TiSSe (I2₁2₁2₁, #24), +2% uniaxial deformation along [010], cell otherwise fixed | GW (G0W0@PBE) | calculated smallest valence-to-conduction band gap at the same k-point: 2.666 eV
GeI₃ (R3̄, #148) | HSE06+D3 | calculated smallest valence-to-conduction band gap at the same k-point: 3.006 eV
BaCaTi2O6 (Pmm2) | DFT-HSE06 | calculated smallest valence-to-conduction band gap at the same k-point: 3.977 eV
LaVO₃ (Imma, #74) | DFT-HSE06 (remark: doubtful) | calculated smallest valence-to-conduction band gap at the same k-point: 2.851 eV
Ga₃PAs₂ (I4̄m2, #119) | PBE0 | calculated smallest valence-to-conduction band gap at the same k-point: 2.217 eV
C₂₈H₁₆N₂ (C2/c, #15), under 6 GPa pressure | HSE06+D3 | calculated smallest valence-to-conduction band gap at the same k-point: 2.057 eV
C₆H₂₁AlN₃P (Cc, #9) | HSE06+D3(BJ) | calculated smallest valence-to-conduction band gap at the same k-point: 5.848 eV
PbCdSeTe (P4̄m2, #115) | DFT-HSE06 | calculated smallest valence-to-conduction band gap at the same k-point: 1.480 eV
Hf₂NbVO₈F₂ (Cm, #8) | DFT-HSE06 | calculated smallest valence-to-conduction band gap at the same k-point: 4.769 eV
2H delafossite AgAlO₂, +2.25% shear deformation between [0001] and [112̄0] | r2SCAN0 | calculated smallest valence-to-conduction band gap at the same k-point: 5.276 eV
KBaP (F4̄3m, #216) | DFT-PBEsol | calculated smallest valence-to-conduction band gap at the same k-point: 1.279 eV
CaPb3Ge2O8 (C2), +1% uniaxial strain along [010], other dimensions held | DD-r2SCANH | calculated smallest valence-to-conduction band gap at the same k-point: 4.906 eV
NaSbSeTe (R3m, #160) | B3PW91 | calculated smallest valence-to-conduction band gap at the same k-point: 2.129 eV
KAuS₂ (Cmcm, #63) | PBE0 | calculated smallest valence-to-conduction band gap at the same k-point: 3.059 eV
In₂GaN₃ (Immm, #71) | DFT-HSE06 | calculated smallest valence-to-conduction band gap at the same k-point: 1.634 eV
Sn4Hg2S3Te3 (Pm) | DFT-HSE06 | calculated smallest valence-to-conduction band gap at the same k-point: 0.976 eV
RbNa₂P (Pmmn, #59) | SOGGA11-X | calculated smallest valence-to-conduction band gap at the same k-point: 2.177 eV
Li₂MgCl₄ (Cmmm, #65), lattice parameters set to Li₂MgBr₄ values | rSCAN | calculated smallest valence-to-conduction band gap at the same k-point: 5.996 eV
ScAgSnS4 (Imma) | DFT-HSE06 | calculated smallest valence-to-conduction band gap at the same k-point: 0.967 eV
CsCN (Cc), at 0.5 GPa | DFT-HSE06 | calculated smallest valence-to-conduction band gap at the same k-point: 6.595 eV
BaNiCl₆ (R3̄m, #166), under 4 GPa pressure | DFT-HSE06 | calculated smallest valence-to-conduction band gap at the same k-point: 0.807 eV | median optical excitation energy: 2.675 eV
Kr (Fm3̄m, #225) | DD-r2SCANH | calculated smallest valence-to-conduction band gap at the same k-point: 12.21 eV [experimental value: Kr (solid, Fm-3m): band gap = 11.7 eV]
HgTl₂PbBr₄ (C2/m, #12), -1.5% equibiaxial strain in (100), other strain components zero | DFT-PBEsol | calculated smallest valence-to-conduction band gap at the same k-point: 1.763 eV
BaCu₂S₂ (I4/mmm, #139), [110] axis strained uniaxially by +1.5% | GW (G0W0@PBE) | calculated smallest valence-to-conduction band gap at the same k-point: 0.895 eV [experimental value: unstrained BaCu2S2 (α, Pnma): band gap = 2.3 eV]
Ca4TiSiO8 (Cmmm) | DFT-HSE06 | calculated smallest valence-to-conduction band gap at the same k-point: 4.465 eV
CsTlIn₂Cl₄ (P2/m, #10), lattice parameters set to RbTlIn₂Cl₄ values | DFT-HSE06 | calculated smallest valence-to-conduction band gap at the same k-point: 2.806 eV
ordered Ge₀.₅Sn₀.₂₅Si₀.₂₅O₂ (Pmmm, #47) | GW (G0W0@PBEsol) | calculated smallest valence-to-conduction band gap at the same k-point: 3.772 eV
C4H11NO2 (P21/c), at 3 GPa | r2SCAN+D4 | calculated smallest valence-to-conduction band gap at the same k-point: 6.133 eV
CsNa₂NbSe₄ (I4̄2m, #121) | DFT-HSE06 | calculated smallest valence-to-conduction band gap at the same k-point: 2.601 eV | directional harmonic mean hole mass ⟨1/mh*⟩⁻¹: 1.187 m_e
Mg₂V₂O₇ (P1̄, #2), [010] axis strained uniaxially by -0.5% | r2SCAN+rVV10 | calculated smallest valence-to-conduction band gap at the same k-point: 3.082 eV
CuNbO₃ (R3̄, #148), lattice parameters set to MnNbO₃ values | DFT-PBEsol | calculated smallest valence-to-conduction band gap at the same k-point: 1.153 eV [experimental value: unstrained CuNbO3 (C2/m): smallest direct gap = 2.09 eV (powder, diffuse reflectance)]
Ba3ZrTi2O9 (Pmm2) | DFT (LDA) | calculated smallest valence-to-conduction band gap at the same k-point: 2.473 eV